Si2GeO6 (No. 5), (001) biaxial strain, ε = +2.25%
functional: HSE06@PBE
calculated smallest valence-to-conduction band gap at the same k-point: 6.596 eV

ordered Ga0.25Al0.75N (No. 215), at 16 GPa
functional: HSE06
calculated smallest valence-to-conduction band gap at the same k-point: 4.728 eV
observed: Ga0.25Al0.75N (alloy, wurtzite, P63mc): band gap 5.25 eV (film, 300 K, deep-UV photoluminescence)

ordered Mg0.5Cd0.5Te (No. 156)
functional: PBE
calculated smallest valence-to-conduction band gap at the same k-point: 1.272 eV

wurtzite GaN (P63mc), -2.4% uniaxial strain along [1-100]
functional: HSE06@PBE
calculated smallest valence-to-conduction band gap at the same k-point: 3.161 eV
observed: unstrained GaN (wurtzite, P63mc): band gap 3.4 eV (at Γ)